Simulation summary

Task: estimate the r²SCAN result for tetragonal Zr2Ga (space group #140).
Answer: unit-cell edge length a 6.704 Å and lattice parameter c 5.427 Å
Measurements on Zr2Ga (I4/mcm) find a = 6.712, c = 5.443 Å (CuAl2 type).

Task: estimate the vdW-DF-cx result for tongbaite (trichromium dicarbide).
Answer: volume per atom 8.6 Å³/atom
Experimentally, it has a volume of 9.02 Å³/atom (diffraction).

Q: What does GGA-PBEsol give for orthorhombic SbSeI (antimony selenide iodide) (space group #62) (remark: the highest polar mode's)?
A: The transverse optical phonon frequency at the Γ point is 207 cm-1.

Task: estimate the B3LYP result for Zr2InC MAX phase (space group P63/mmc).
Answer: volume per atom 18.8 Å³/atom

Q: What does r2SCAN+D4 give for trirutile zinc tantalate?
A: The enthalpy of formation is -2.83 eV per atom.

Q: What does r2SCAN+D4 give for fluorite-type lutetium dihydride (space group #225)?
A: The volume per atom is 10.2 Å³/atom.
In experiments on it, the volume is 10.62 Å³/atom (diffraction).

Q: What does r2SCANh give for trigonal (NH4)6Sb4(SO4)3F12 (space group #143)?
A: The calculated minimum direct energy gap is 5.36 eV.

Task: estimate the BEEF-vdW result for tetragonal U3Si (triuranium silicide) (space group #140).
Answer: volume per atom 19.4 Å³/atom
As measured, U3Si (I4/mcm) has a volume of 19.77 Å³/atom (diffraction).

Q: What does AM05 give for L12 ZrRh3?
A: The shear modulus of a randomly oriented polycrystal is 127 GPa, the E (polycrystalline average) is 324 GPa, the isotropic Poisson's ratio is 0.274, the elastic stiffness c11 is 356 GPa, the elastic stiffness c12 is 181 GPa and the elastic stiffness c13 is 181 GPa.

Task: estimate the PBE0 result for ZrSiO4 (space group I41/amd).
Answer: bulk modulus K 229 GPa
In experiments on it, the bulk modulus is 230 GPa (zircon, tetragonal, earlier measurement).

Q: What does vdW-DF-cx give for cubic Sr(NO3)2 (strontium dinitrate) (space group #205)?
A: The elastic stiffness c33 is 44.4 GPa, the elastic stiffness c44 is 19.1 GPa and the elastic stiffness c66 is 19.1 GPa.
When it is measured, the C44 is 15.9 GPa (cubic, single crystal, 293 K).

Q: What does DFT-LDA give for CuF (space group F-43m)?
A: The volume per atom is 12.7 Å³/atom.

Q: What does r²SCAN give for orthorhombic Cr2SiO4 (chromous orthosilicate) (space group #70)?
A: The enthalpy of formation is -2.35 eV per atom.

Task: estimate the r²SCAN result for SmRh2 (space group Fd-3m) (remark: 4f moments left out).
Answer: total magnetic moment per atom 0.00 μ_B/atom
In the lab, it shows a saturation moment per atom of 0.177 μB (cubic Laves).

Q: What does vdW-DF2 give for m-lithium metazirconate?
A: The enthalpy of formation is -3.07 eV per atom.
As measured, Li2ZrO3 (C2/c) has a formation enthalpy of -1777 kJ/mol (298.15 K, isoperibol solution calorimetry).

Q: What does MACE-MPA-0 (a learned potential that was trained on PBE), at its own relaxed structure and not DFT's give for ThRh3 (space group Pm-3m)?
A: The enthalpy of formation is -0.72 eV per atom.
Measurements on ThRh3 (Pm-3m) find a formation enthalpy of -241 kJ/mol (high-temperature direct synthesis calorimetry).

Task: estimate the BLYP result for monoclinic CsBiGeS4 (space group #14).
Answer: enthalpy of formation -0.67 eV per atom

Q: What does HSE give for orthorhombic CsSCN (caesium thiocyanate) (space group #62)?
A: The calculated minimum direct energy gap is 5.46 eV.

Q: What does revPBE+D3 give for pyrochlore yttrium dititanate?
A: The unit-cell edge length a is 10.095 Å.
As measured, Y2Ti2O7 (Fd-3m) has a = 10.09 Å (pyrochlore, X-ray diffraction).

Task: estimate the AM05 result for orthorhombic NiSO4 (nickel sulphate) (space group #63).
Answer: volume per atom 10.6 Å³/atom
Measurements on it find a volume of 10.68 Å³/atom (diffraction).

Task: estimate the CAM-B3LYP result for monoclinic gallium(II) telluride (space group #12) (lattice parameters and atomic positions from r2SCAN+rVV10).
Answer: calculated minimum direct energy gap 4.04 eV
As measured, it has a band gap of 1.66 eV (layered, 300 K).

Q: What does optB86b-vdW give for hexagonal TbB2 (terbium diboride) (space group #191)?
A: The enthalpy of formation is -0.61 eV per atom.

Q: What does r2SCAN+D3 give for FeB-type manganese monoboride?
A: The volume per atom is 8.2 Å³/atom.
In experiments on MnB (Pnma), the volume is 8.58 Å³/atom (diffraction).

Q: What does rVV10 give for eitelite Na2Mg(CO3)2?
A: The enthalpy of formation is -2.01 eV per atom.

Q: What does r²SCAN give for wurtzite AlN (space group P63mc) (on the r2SCAN+D4 structure)?
A: The high-frequency relative permittivity is 4.19.
In the lab, it shows an electronic permittivity of 4.6.

Task: estimate the BLYP result for monoclinic Y2Mo4O15 (space group #14).
Answer: calculated minimum direct energy gap 3.30 eV

Task: estimate the revTPSS result for orthorhombic CsTmZnTe3 (space group #63).
Answer: enthalpy of formation -1.11 eV per atom

Q: What does HSE give for alpha-moly disilicide?
A: The enthalpy of formation is -0.55 eV per atom.
Experimentally, MoSi2 (I4/mmm) has a formation enthalpy of -131.9 kJ/mol, or -0.4557 eV/atom (298 K).

Q: What does HSE give for matlockite-type SrClF (space group P4/nmm)?
A: The volume per atom is 20.0 Å³/atom.
When SrClF (P4/nmm) is measured, the volume is 19.74 Å³/atom (diffraction).

Q: What does rev-vdW-DF2 give for orthorhombic BaHgS2 (space group #26)?
A: The volume per atom is 27.9 Å³/atom.
As measured, it has a volume of 27.86 Å³/atom (296 K, diffraction).

Q: What does rVV10 give for tetragonal PdPb2 (space group #140)?
A: The longitudinal sound speed is 2.72 km/s, the shear sound velocity is 1.15 km/s and the T_D is 131 K.
Experiment gives PdPb2 (I4/mcm) a Debye temperature of 147 K (single crystal, calorimetric, normal-state low-temperature specific heat).

Task: estimate the revPBE+D3 result for cubic NdB6 (neodymium hexaboride) (space group #221).
Answer: bulk modulus K 182 GPa
Experiment gives it a bulk modulus of 205 GPa (200 K, from elastic constants).